PW91 gives VPdSi (P4/nmm, #129) (on the lattice of TiPdSi) a density of states within about 0.2 eV of the Fermi level of 1.064 states/eV per atom.

DFT-PBE gives NaCl-type hafnium monocarbide a density of states within about 0.2 eV of the Fermi level of 0.141 states/eV per atom, a shear modulus (Hill average) of 183.7 GPa, a Young's modulus (Hill average) of 439.4 GPa, an elastic constant C11 of 515.0 GPa, an elastic constant C12 of 103.5 GPa and an elastic constant C44 of 170.4 GPa. As measured, it has a shear modulus of 195 GPa (room-temperature experiment of Brown et al. 1966), a Young's modulus of 424 GPa (rock salt), a C11 of 500 GPa (B1 NaCl, 298 K), a C12 of 114 GPa (B1 NaCl, 298 K) and a C44 of 180 GPa (B1 NaCl, 298 K).

DFT-PBEsol gives CuIr (P4/mmm, #123) a density of states within about 0.2 eV of the Fermi level of 1.507 states/eV per atom, a mean Fermi velocity of 3.444 10⁵ m/s, a shear modulus (Hill average) of 81.90 GPa, a Young's modulus (Hill average) of 222.3 GPa, an elastic constant C11 of 406.3 GPa and an elastic constant C12 of 208.8 GPa.

MS2 predicts that rock-salt zirconium mononitride (Fm3̄m, #225) (at 10 GPa) has a density of states within about 0.2 eV of the Fermi level of 0.311 states/eV per atom and a mean Fermi velocity of 10.74 10⁵ m/s.

DFT-r2SCAN predicts that BaRh₂ (Fd3̄m, #227) has a density of states within about 0.2 eV of the Fermi level of 1.124 states/eV per atom, a Drude plasma energy (mean over directions) of 4.089 eV and a resistivity times mean free path, ρλ (mean over directions) of 9.803 10⁻¹⁶ Ω m².

DFT-PBEsol predicts that sudburyite (palladium antimonide) (+3% biaxial strain in the (0001) plane) has a density of states within about 0.2 eV of the Fermi level of 0.518 states/eV per atom, a mean Fermi velocity of 7.370 10⁵ m/s, a Drude plasma energy (mean over directions) of 6.716 eV, a Drude plasma energy (in the basal plane) of 6.936 eV, a Drude plasma energy (along c) of 6.253 eV and a resistivity times mean free path, ρλ (mean over directions) of 9.728 10⁻¹⁶ Ω m².

DFT-PBEsol gives rock-salt hafnium mononitride (Fm3̄m, #225) (at 4.5 GPa) a density of states within about 0.2 eV of the Fermi level of 0.298 states/eV per atom, a mean Fermi velocity of 11.10 10⁵ m/s, a Drude plasma energy (mean over directions) of 9.426 eV and a resistivity times mean free path, ρλ (mean over directions) of 6.439 10⁻¹⁶ Ω m². Experimentally, HfN (Fm-3m) has a plasma energy of 7.3 eV (film, 295 K, Drude-Lorentz fit to published optical spectra).

DFT-PBE predicts that Zr₂MoN (P6₃/mmc, #194) has a density of states within about 0.2 eV of the Fermi level of 1.052 states/eV per atom.

rVV10 gives Cu (Fm-3m) (-2.4% biaxial strain in the (001) plane) a density of states within about 0.2 eV of the Fermi level of 0.303 states/eV per atom, a mean Fermi velocity of 10.94 10⁵ m/s, a Drude plasma energy (mean over directions) of 8.935 eV, a Drude plasma energy (in the basal plane) of 8.915 eV, a Drude plasma energy (along c) of 8.974 eV and a resistivity times mean free path, ρλ (mean over directions) of 6.751 10⁻¹⁶ Ω m². As measured, unstrained Cu (Fm-3m) has a plasma energy of 8.8 eV (Drude fit to optical data) and a plasma energy of 8.88 eV (Drude fit to measured dielectric function).

DFT-PBE predicts that Rb (Im-3m) has a density of states within about 0.2 eV of the Fermi level of 0.904 states/eV per atom and a mean Fermi velocity of 7.340 10⁵ m/s.

DFT-PBEsol gives fluorite-type LaH2 (Fm-3m) a density of states within about 0.2 eV of the Fermi level of 0.318 states/eV per atom, a mean Fermi velocity of 5.074 10⁵ m/s, a Drude plasma energy (mean over directions) of 3.940 eV and a resistivity times mean free path, ρλ (mean over directions) of 16.76 10⁻¹⁶ Ω m². Measurements on LaH2 (Fm-3m) find a plasma energy of 3.88 eV (film, ellipsometry).

DFT-PBE predicts that kotulskite (palladium monotelluride) has a density of states within about 0.2 eV of the Fermi level of 0.532 states/eV per atom and a mean Fermi velocity of 5.599 10⁵ m/s.

DFT-r2SCAN gives cubic Laves phase ZrZn₂ (-3% uniaxial strain along [001]) a density of states within about 0.2 eV of the Fermi level of 1.180 states/eV per atom, an energy relative to the unstrained cell of 7.256 meV/atom and a uniaxial stress, positive in tension of -4.714 GPa.

DFT-PBE gives body-centered cubic metallic lead a density of states within about 0.2 eV of the Fermi level of 0.571 states/eV per atom and a mean Fermi velocity of 13.66 10⁵ m/s.

DFT-PBEsol gives full-Heusler ZrNi₂Ga a density of states within about 0.2 eV of the Fermi level of 0.790 states/eV per atom and a mean Fermi velocity of 3.219 10⁵ m/s.

DFT-r2SCAN predicts that HfZrTiN₃ (I4mm, #107) has a density of states within about 0.2 eV of the Fermi level of 0.334 states/eV per atom, a Drude plasma energy (mean over directions) of 6.807 eV, a Drude plasma energy (in the basal plane) of 7.856 eV, a Drude plasma energy (along c) of 3.950 eV, a resistivity times mean free path, ρλ (mean over directions) of 8.331 10⁻¹⁶ Ω m² and a resistivity times mean free path, ρλ (in the basal plane) of 6.492 10⁻¹⁶ Ω m².